According to HSE06+D3, a sheet of GaTe (R-3m) (1 layer) has a computed smallest valence-to-conduction band gap at the same k-point of 2.467 eV. Experimentally, GaTe (P63/mmc) has a smallest direct gap of 1.45 eV (film, optical transmission).